With spin-polarised G0W0 from HSE06, we obtain for F6Fe2Na in P1 (start: HSE06) an E(lowest unoccupied d) − E_CBM (G₀W₀/HSE06) of 0.00 eV.
Calculations on Ga9GeLa4 in Amm2 (species: Ge) with r2SCAN yield a reaction energy with solid Ge, positive when exothermic of 0.12 eV per Ge atom and a first-stage gravimetric Ge uptake capacity of 2.9 %.
With PBE, we obtain for Ca2O8Pt3 in R-3m a mass per unit volume of 7.46 g/cc and an energy of cohesion of 4.88 eV atom⁻¹.
Calculations on Cl6FeZr in C2/c with r²SCAN+U yield a formation enthalpy of -1.8 eV atom⁻¹.
Calculations on CFeY in P4/nmm with PBE yield a mass per unit volume of 5.85 g/cc, a decomposition energy ΔE_d (compound minus competing phases) of -9 meV atom⁻¹, an energy of cohesion of 5.89 eV atom⁻¹ and an electronic DOS g(E_F) of 0.86 per eV per atom.
Calculations on manganese(II) selenite in R3c (double counting: following, kelvin: 600) with PBEsol+DMFT at 600 K yield a percentage of magnetic-ion-derived states at the poorer edge of the DMFT gap E_g, reported as 0 if E_g is zero or set by a wide band of 0.0 % and a DMFT average long-lived local moment per Mn atom of 4.9 μB.
Calculations on lanthanum orthochromite in R-3 with PBE yield a net magnetic moment μ of 0.0 μB/atom.
With r2SCAN, we obtain for IrRhSb2 in P21/m (no spin) a bulk modulus K of 153 GPa.
Calculations on Na3Cu2Fe2O8 in Pm with r²SCAN+U yield a formation enthalpy of -1.3 eV atom⁻¹.
With r2SCAN, we obtain for lithium orthomolybdate in P-1 a formation enthalpy of -2.3 eV atom⁻¹. In the lab, Li2MoO4 (R-3) shows a formation enthalpy of -1520 kJ/mol (298.15 K, National Bureau of Standards evaluation of thermochemical measurements).
Calculations on Ru2S4Si in Fd-3m with HSE06 yield a calculated electronic band gap of 0.5 eV.
With r²SCAN+rVV10, we obtain for Li8O6Pt in R-3 a formation enthalpy of -1.8 eV atom⁻¹.